Computed values

Bi(N3)3 (P-1, no. 2) by r²SCAN -> G 12 GPa, Young's modulus 30 GPa
EuOI (P4/nmm, no. 129) by r²SCAN+rVV10 -> net spin moment 2.00 Bohr magnetons per atom
rhombohedral LaOF (R-3m) by r²SCAN+rVV10 -> E_form -4.20 eV atom⁻¹; vs measured: formation enthalpy -1211 kJ/mol, or -4.184 eV/atom (powder, 298 K, oxide melt drop solution calorimetry)
thortveitite (Sc2Si2O7), (1 1 0) slab by band alignment in G0W0 (on r²SCAN's bands) (remark: about 0.6 eV more on a face of like energy) -> ionization energy (G0W0) 9.50 eV, electron affinity χ at the G_0W_0 level 1.67 eV
(11-20) Ba2NiSn6 surface (P-3m1, no. 164), spin-unpolarized by r²SCAN -> electron work function 3.48 eV
Ca16TiGe15O48 (P-1), (010) surface by r²SCAN -> specific surface energy 1.37 J m-2
calcite-type CrBO3 by r²SCAN -> bulk modulus B 215 GPa
(1 0 1) Zr4BN surface (Imma, no. 74) by r²SCAN -> specific surface energy 1.93 J m-2
Ba4Ta2O9 (P63/m), (10-14) surface by r²SCAN+rVV10 -> depth of the conduction band minimum below the vacuum level in semilocal DFT 1.09 eV, ionization potential (semilocal DFT) 5.65 eV
(1 0 -2) Cd2TeCl3 surface (P2_1/c, no. 14) by r²SCAN+rVV10 -> depth of the conduction band minimum below the vacuum level in semilocal DFT 4.17 eV, ionization potential (semilocal DFT) 6.71 eV
cubic perovskite BaPaO3 by r²SCAN -> E_form -3.45 eV atom⁻¹
MnIr2Zn (Fm-3m) by r²SCAN -> density 15.43 g/cc, energy relative to competing phases 15 meV per atom, E_coh per atom 5.08 eV atom⁻¹, density of states at the Fermi energy 0.53 per eV per atom
MgZnSnO4 (P4_322, no. 95) by r²SCAN -> calculated band gap E_g 2.90 eV
Fe4AlSi3 (P4/mmm, no. 123), interstitial Ga atom by r²SCAN (remark: with one Fe atom pushed out of its site, with the framework broken) -> binding energy of an extra gallium atom to the host lattice -7.81 eV
(01-12) Li2Zn3Ga surface (R-3m, no. 166) by r²SCAN -> electron work function 3.86 eV
(1 0 0) CaMg8Pd4 surface (I4/mmm, no. 139) by RPBE -> hydrogen adsorption energy calculated with the RPBE functional -0.40 eV
Ti3AgN (Pm-3m, no. 221) by r²SCAN -> net spin moment 0.00 Bohr magnetons per atom
(2 1 0) HfGe surface (Pnma, no. 62) by RPBE -> hydrogen adsorption energy calculated with the RPBE functional 0.03 eV
LiHgAsO4 (I-4, no. 82) by r²SCAN, averaged at 300 K, over all directions -> average hole effective mass 8.25 mₑ
CdGeAsP (I212121) by r²SCAN -> E_form -0.16 eV atom⁻¹
SrZnAs2O7 (P21/c) by r²SCAN+U, scaled to measurement -> photoluminescence (PL) emission energy of divalent manganese from r2SCAN with a Hubbard U correction 1.70 eV
W54B (P4/mmm, no. 123), spin-unpolarized by r²SCAN -> E_form 0.04 eV atom⁻¹
Ba2Nb2O7 (C2/m, no. 12) by HSE06 -> calculated band gap E_g 5.85 eV
D03 Fe3Co, interstitial O atom by r²SCAN -> ΔV_rel(O_i) 11.9 Å^3, total magnetic moment of the cell with one extra O atom relative to the pristine cell 1.72 μB